First-principles data

HSE06 gives SrAu2AgGe (Imm2) a computed bandgap of 0.00 eV.
HSE06 gives CGeW2 (#194) (cell parameters taken from Nb2GeC) a computed bandgap of 0.00 eV.
GW (G₀W₀@HSE06) predicts that BaNbO6ScSr (#8) (ε_biax = +0.5% in the (001) plane) has a computed bandgap of 4.91 eV.
HSEsol gives InOScY2 (#123) a computed bandgap of 0.00 eV.
r²SCAN-L predicts that CNbRuZr (#186) has a computed bandgap of 0.00 eV.
OFR2 predicts that Hf2Nb2CN3 (Pmmm) has a computed bandgap of 0.00 eV.
WC gives Al4PtRh3 (#123) a computed bandgap of 0.00 eV.
HSE06 gives LaPtZnAl2 (I4mm) a computed bandgap of 0.00 eV.
HISS gives Mn4RuTa (#216) (ε_biax = -2% in the (111) plane) a computed bandgap of 0.00 eV.
HSE06 predicts that Tl2MnSnTe4 (I-42m) has a computed bandgap of 1.10 eV.
vdW-DF-cx predicts that Y2MnRe3Al4C2 (Fmmm) has a computed bandgap of 0.00 eV.
HSE06 predicts that TaNb6Zn (Pm-3) has a computed bandgap of 0.00 eV.
r2SCAN predicts that HfPt4YZn2 (#187) has a computed bandgap of 0.00 eV.
PBEsol predicts that Ag5Sr (#216) (at 0.5 GPa) has a computed bandgap of 0.00 eV.
HSE06 predicts that NiPSe (#156) has a computed bandgap of 0.00 eV.
DD-r²SCANH predicts that CsH6IrSr (#216) has a computed bandgap of 5.54 eV.
Experimentally, unstrained ZnS0.5Te0.5 (alloy) has a band gap of 2.36 eV. HSE06 gives STeZn2 (#160) (ε_biax = +2% in the (10-10) plane) a computed bandgap of 1.06 eV.
r2SCAN predicts that O5PbTi2 (#59) (at 3 GPa) has a computed bandgap of 2.30 eV.
B1WC gives Al2Mg2Se3Te2 (#164) a computed bandgap of 2.61 eV.
MGGAC gives AlF6Rh (#148) (uniaxial [1-100] strain of +1.5%) a computed bandgap of 3.11 eV.
evGW@r²SCAN gives ZnCd3Al4As4O4 (P1) a computed bandgap of 1.40 eV.
HSE06 gives CdS4Se2Zn5 (#156) (+6.75% [0001]/[11-20] shear strain) a computed bandgap of 2.40 eV.
In the lab, unstrained ZrO2 (P21/c) shows a band gap of 5.5 eV. BEEF-vdW predicts that monoclinic ZrO2 (P21/c) (-3.6% uniaxial strain along [010], other dimensions held) has a computed bandgap of 4.07 eV.
PBEsol gives AlGaN2 (#8) a computed bandgap of 2.89 eV.
HSE06 gives As2Au2Cs3Rb (#6) a computed bandgap of 1.43 eV.
HSE06 predicts that Ga2InP3 (#119) (at 4 GPa) has a computed bandgap of 2.18 eV.
PBEsol gives F6FeLi (#148) (+3.6% [0001]/[11-20] shear strain) a computed bandgap of 1.49 eV.
In experiments on unstrained BV (Cmcm), the band gap is 0 eV (metallic, no gap). HSE06 predicts that CrB-type BV (uniaxial [010] strain of -0.8%) has a computed bandgap of 0.00 eV.
Experimentally, unstrained Cu2HgSe4Sn (tetragonal, I-42m) has a band gap of 0.17 eV. PBEsol predicts that stannite-type Cu2HgSe4Sn (+3% [001]/[110] shear strain) has a computed bandgap of 0.00 eV.
HSE03 predicts that Hf2S (#194) has a computed bandgap of 0.00 eV.
As measured, Si (P63/mmc) has an optical gap of 1.2 eV (4H, single crystal). HSE06 predicts that hexagonal diamond Si (P63/mmc) has a computed bandgap of 0.96 eV.
In experiments on unstrained PbSe0.5Te0.5 (alloy, Fm-3m), the band gap is 0.3 eV (300 K, optical gap). r2SCAN gives Pb2SeTe (R-3m) (+3% biaxial strain in the (0001) plane) a computed bandgap of 0.59 eV.